orthorhombic LiTaS₃ [#38] | PBEsol | D_calc: 4.188 g/cm^3 | mean distance to the closest neighbouring atom: 2.291 Å | a-axis length: 4.586 Å | length of lattice vector b: 6.677 Å | lattice parameter c: 7.358 Å | average nearest-neighbor distance at the 11-coordinate Li site: 3.363 Å
rhombohedral AgScBr₄ [#166] | PBE+D3(BJ) | D_calc: 5.117 g/cm^3 | mean distance to the closest neighbouring atom: 2.740 Å | a-axis length: 3.821 Å | lattice parameter c: 36.37 Å | average nearest-neighbor distance at the 6-coordinate Sc site: 2.718 Å
rhombohedral Lu₃InGaN₅ [#160] | LDA | D_calc: 10.88 g/cm^3 | mean distance to the closest neighbouring atom: 2.270 Å | a-axis length: 3.263 Å | lattice parameter c: 38.70 Å | average nearest-neighbor distance at the 6-coordinate Lu site: 2.302 Å
VO2 [Pmc21] | PBE (remark: not the ground state; doubtful: the cell's symmetry or starting geometry may have kept it from a lower structure) | D_calc: 4.173 g/cm^3 | mean distance to the closest neighbouring atom: 1.832 Å | a-axis length: 3.001 Å | length of lattice vector b: 4.721 Å | lattice parameter c: 9.319 Å | average nearest-neighbor distance at the 6-coordinate V site: 1.956 Å; vs measured: VO2 (monoclinic, P21/c): density = 4.65 g/cm³ (X-ray density)
InAlAsBi [P3m1] | PBE | D_calc: 5.640 g/cm^3 | mean distance to the closest neighbouring atom: 2.614 Å | a-axis length: 4.452 Å | lattice parameter c: 7.301 Å | average nearest-neighbor distance at the 4-coordinate Bi site: 2.801 Å
trigonal BiGe₂SbTe₅ [#156] | r2SCAN+rVV10 | D_calc: 6.727 g/cm^3 | mean distance to the closest neighbouring atom: 2.997 Å | a-axis length: 4.276 Å | average nearest-neighbor distance at the 6-coordinate Bi site: 3.149 Å
rhombohedral Mg₂ZrGeO₆ [#146] | PBE | D_calc: 4.721 g/cm^3 | mean distance to the closest neighbouring atom: 1.971 Å | a-axis length: 5.203 Å | lattice parameter c: 13.89 Å | average nearest-neighbor distance at the 6-coordinate Zr site: 2.130 Å
tetragonal SrNbO₂Te [#123] | LDA | D_calc: 6.016 g/cm^3 | mean distance to the closest neighbouring atom: 2.373 Å | a-axis length: 4.129 Å | lattice parameter c: 5.506 Å | average nearest-neighbor distance at the 2-coordinate Te site: 2.753 Å
rhombohedral GaBNSb [#160] | rev-vdW-DF2 | D_calc: 5.835 g/cm^3 | mean distance to the closest neighbouring atom: 1.859 Å | a-axis length: 3.495 Å | lattice parameter c: 17.46 Å | average first-shell bond length around the B site: 1.540 Å
double perovskite strontium gallium tantalate [#225], biaxial ε∥ = +2%, (110) plane | PBEsol | D_calc: 6.885 g/cm^3 | mean distance to the closest neighbouring atom: 2.135 Å | shortest Ta–neighbor distance in the first coordination shell: 1.981 Å | distance from Ta to its farthest first-shell neighbor: 1.996 Å | strain along the (110) plane normal: -1.367 %
orthorhombic Nb₂CSi [#26] | r2SCAN | D_calc: 6.596 g/cm^3 | mean distance to the closest neighbouring atom: 2.227 Å | a-axis length: 3.178 Å | length of lattice vector b: 5.656 Å | lattice parameter c: 6.328 Å | average first-shell bond length around the Nb site: 2.720 Å
tetragonal Zn₂Cd₃Sn₃O₈ [#99] | PBE+D3(BJ) | D_calc: 6.147 g/cm^3 | mean distance to the closest neighbouring atom: 2.166 Å | a-axis length: 4.025 Å | lattice parameter c: 15.88 Å | average nearest-neighbor distance at the 4-coordinate Zn site: 2.061 Å
orthorhombic InB₅N₄P₂ [#38] | PBE+D3(BJ) | D_calc: 3.191 g/cm^3 | mean distance to the closest neighbouring atom: 1.588 Å | a-axis length: 6.645 Å | length of lattice vector b: 2.858 Å | lattice parameter c: 15.72 Å | average nearest-neighbor distance at the 3-coordinate In site: 1.933 Å
LaB12Si [P4/mmm] | PBEsol | D_calc: 3.513 g/cm^3 | mean distance to the closest neighbouring atom: 1.846 Å | a-axis length: 4.122 Å | lattice parameter c: 8.253 Å | average nearest-neighbor distance at the 24-coordinate La site: 3.035 Å
hexagonal In₂PI [#187] | rev-vdW-DF2 | D_calc: 4.234 g/cm^3 | mean distance to the closest neighbouring atom: 2.820 Å | a-axis length: 4.213 Å | lattice parameter c: 19.78 Å | average nearest-neighbor distance at the 3-coordinate I site: 3.138 Å
cubic Na₃OCl [#221] | PBE | D_calc: 2.141 g/cm^3 | mean distance to the closest neighbouring atom: 2.456 Å | a-axis length: 4.537 Å | average nearest-neighbor distance at the 12-coordinate Cl site: 3.208 Å; vs measured: a = 4.496 Å (diffraction)
trigonal WReS₂Se₂ [#156] | PBE+D3(BJ) | D_calc: 8.996 g/cm^3 | mean distance to the closest neighbouring atom: 2.441 Å | a-axis length: 3.188 Å | lattice parameter c: 24.84 Å | average nearest-neighbor distance at the 6-coordinate W site: 2.467 Å
cubic sodium hexafluoroarsenate [#225] | PBEsol | D_calc: 2.658 g/cm^3 | average nearest-neighbor distance at the 6-coordinate As site: 1.756 Å
monoclinic CuZn₂CdO₄ [#6] | PBEsol | D_calc: 6.057 g/cm^3 | mean distance to the closest neighbouring atom: 1.984 Å | a-axis length: 5.306 Å | length of lattice vector b: 3.287 Å | lattice parameter c: 5.827 Å | cell angle beta (conventional cell): 90.22 degrees
tetragonal Au₂ZnGeS₄ [#121] | r2SCAN | D_calc: 6.479 g/cm^3 | mean distance to the closest neighbouring atom: 2.330 Å | a-axis length: 5.361 Å | lattice parameter c: 11.78 Å | average nearest-neighbor distance at the 4-coordinate Ge site: 2.256 Å
ZnTe [F-43m] | PBEsol | D_calc: 5.729 g/cm^3 | mean distance to the closest neighbouring atom: 2.629 Å | a-axis length: 6.071 Å | average nearest-neighbor distance at the 4-coordinate Te site: 2.629 Å; vs measured: density = 5.72 g/cm³ (zincblende, 300 K), a = 6.101 Å (powder, X-ray diffraction)
cubic Ca₂TiPbO₆ [#225] | PBE | D_calc: 5.344 g/cm^3 | mean distance to the closest neighbouring atom: 2.145 Å | a-axis length: 8.123 Å | average nearest-neighbor distance at the 12-coordinate Ca site: 2.873 Å
half-Heusler ScPtSb [F-43m] | PBE | D_calc: 9.204 g/cm^3 | mean distance to the closest neighbouring atom: 2.768 Å | a-axis length: 6.391 Å | average nearest-neighbor distance at the 8-coordinate Pt site: 2.768 Å; vs measured: a = 6.312 Å (powder)
ZrSSe [Cm] | rVV10 | D_calc: 4.543 g/cm^3 | mean distance to the closest neighbouring atom: 2.625 Å | a-axis length: 12.07 Å | length of lattice vector b: 7.522 Å | lattice parameter c: 6.513 Å | cell angle beta (conventional cell): 90.42 degrees
orthorhombic zirconium diselenide [#60] | PBEsol | D_calc: 5.574 g/cm^3 | mean distance to the closest neighbouring atom: 2.623 Å | a-axis length: 5.919 Å | length of lattice vector b: 7.661 Å | lattice parameter c: 19.65 Å | average nearest-neighbor distance at the 3-coordinate Se site: 2.663 Å; vs measured: ZrSe2 (P-3m1): density = 5.47 g/cm³
cubic PbGe [#216] | PBE | D_calc: 7.002 g/cm^3 | mean distance to the closest neighbouring atom: 2.783 Å | a-axis length: 6.427 Å | average nearest-neighbor distance at the 4-coordinate Pb site: 2.783 Å
rhombohedral ordered CdSi₀.₅Ge₀.₅O₃ [#148] | PBEsol | D_calc: 7.136 g/cm^3 | mean distance to the closest neighbouring atom: 1.906 Å | a-axis length: 5.175 Å | lattice parameter c: 12.69 Å | average nearest-neighbor distance at the 6-coordinate Si site: 1.826 Å
hexagonal NbSnS₄ [#187] | PBE+D3(BJ) | D_calc: 4.701 g/cm^3 | mean distance to the closest neighbouring atom: 2.537 Å | a-axis length: 3.442 Å | lattice parameter c: 11.70 Å | average nearest-neighbor distance at the 6-coordinate Sn site: 2.575 Å
alpha-cadmium diphosphide | r2SCAN | D_calc: 4.134 g/cm^3 | mean distance to the closest neighbouring atom: 2.295 Å | a-axis length: 9.936 Å | length of lattice vector b: 5.429 Å | lattice parameter c: 5.193 Å | closest interatomic contact involving cadmium: 2.554 Å; vs measured: density = 4.19 g/cm³ (α, single crystal, directly measured density), a = 9.9, b = 5.408, c = 5.171 Å (diffraction, on the paper's own axes)
HfTiO4 [P-4m2] | PBEsol | D_calc: 7.845 g/cm^3 | mean distance to the closest neighbouring atom: 1.977 Å | a-axis length: 3.467 Å | lattice parameter c: 5.113 Å | average nearest-neighbor distance at the 4-coordinate Ti site: 1.953 Å; vs measured: HfTiO4 (Pbcn): density = 7.21 g/cm³
tetragonal TbCoAgB₂ [#119] | PBEsol | D_calc: 9.440 g/cm^3 | mean distance to the closest neighbouring atom: 2.164 Å | a-axis length: 3.665 Å | lattice parameter c: 9.096 Å | average nearest-neighbor distance at the 16-coordinate Tb site: 2.827 Å
monoclinic GeHf₅N₈ [#6] | PBE | D_calc: 8.190 g/cm^3 | mean distance to the closest neighbouring atom: 2.009 Å | a-axis length: 8.108 Å | length of lattice vector b: 3.504 Å | lattice parameter c: 8.596 Å | cell angle beta (conventional cell): 116.6 degrees